First-principles data

Task: estimate the revPBE+D3 result for L12 Zr3Al.
Answer: G (polycrystalline average) 63.5 GPa, isotropic modulus of elasticity E 159 GPa, polycrystalline Poisson's ratio ν 0.255, elastic constant C11 162 GPa, elastic constant C12 82.1 GPa and elastic constant C13 82.1 GPa
In the lab, Zr3Al (Pm-3m) shows a Young's modulus of 135 GPa (L1_2).

Q: What does vdW-DF-cx give for full-Heusler Ni2HfSn?
A: The volume per atom is 15 Å^3/atom.
Measurements on Ni2HfSn (Fm-3m) find a volume of 15.19 Å³/atom (diffraction).